Computed values

When TiSnPb2O6 in No. 225 is calculated with DFT (r2SCAN), the calculated Eg^dir is 3.108 eV.

When 8H-ZnS in P63mc (+2.4% biaxial strain in the (0001) plane, other dimensions held) is calculated with DFT (r2SCAN), the conduction-band effective mass is 0.19 m_e. Measurements on unstrained ZnS (phase not stated) find an electron mass of 0.28 m_e (300 K).

We ran DFT (PBEsol) on SnHf3O8 in No. 25 (uniaxially strained by +2% along [100], zero transverse strain) and found that its calculated Eg^dir is 2.386 eV.

When NiCs4As2Cl12 in No. 166 is calculated with DFT (LDA), the calculated band-gap energy is 0.69 eV.

We ran DFT (PBEsol) on cotunnite-type barium bromide and found that its conduction-band effective mass is 0.65 m_e.

When NbTiHfN3 in No. 156 is calculated with SevenNet-l3i5 (machine-learned potential), the Hill-averaged shear modulus GH is 99.22 GPa, the Young's modulus (Voigt–Reuss–Hill average) is 261.5 GPa, the C11 is 351.8 GPa, the C12 is 151.0 GPa, the C13 is 204.1 GPa and the C33 is 337.4 GPa.

When cubic strontium hafnate in No. 221 (at 9 gigapascals) is calculated with DFT (PBE) (remark: doubtful), the orientationally averaged effective hole mass (harmonic average) is 1.206 m_e.

When ZnCdMg2S4 in No. 8 is calculated with PET-MAD-S 1.6 (machine-learned potential) (remark: without LO-TO splitting), the highest phonon wavenumber at q = 0 (without LO–TO splitting) is 357 1/cm.

When zinc silicon nitride (ZnSiN2) in No. 187 (at 3 gigapascals) is calculated with r2SCAN+D3(BJ), the volume change is -2.490 %.

We ran DFT (PBE) on Hf3P2Se2S in No. 38 (at 6 gigapascals) and found that its mean atomic volume is 19.2 Å3/atom.

When titanium dioxide (TiO2) in No. 152 is calculated with DFT (LDA), the calculated band-gap energy is 3.37 eV. Experimentally, TiO2 (phase not stated) has a band gap of 3.0 eV (bulk).

When TiZr2Pb3O9 in No. 8 (+0.75% strain applied along the [001] axis) is calculated with DFT (PBE), the unit cell dimension a is 10.23 Å, the b lattice parameter is 5.822 Å, the unit-cell edge length c is 7.225 Å, the theoretical density is 7.691 g/cm^3, the mean nearest-neighbor separation is 2.076 Å and the minimum distance from Zr to its nearest neighbors is 2.015 Å.

We ran DFT (LDA) on magnesium sulfide (MgS) in No. 186 and found that its mean atomic volume is 22.4 Å3/atom. Experimentally, MgS (Fm-3m) has a volume of 17.61 Å³/atom (diffraction).

We ran DFT (PBEsol) on InNi in No. 156 (at the lattice parameters of AgIn) and found that its total magnetic moment per atom is 0.10 Bohr magnetons per atom.

When RuVS4 in No. 14 (at 5 gigapascals) is calculated with DFT (PBEsol), the near-Fermi-level density of states (DOS, window half-width ≈ 0.4 eV) is 0.339 states/eV per atom, the spin polarization near the Fermi level is 9.39 % and the maximum local spin moment is 2.240 μB.

We ran PET-MAD-S 1.6 (machine-learned potential) on W4BO in No. 119 and found that its mean atomic volume is 12.5 Å3/atom.